Calculated properties

compound & space group & case & theory & calculated widest DOS gap near the Fermi level E$_F$ [eV] & calculated energy of the lowest unoccupied state relative to the highest occupied state [eV] & observed \\
\hline
wurtzite BP & P63mc & neutral P interstitial, 36-atom cell & mBJ & 0.728 & 0.000 & undoped BP (F-43m): band gap = 2.0 eV (300 K) \\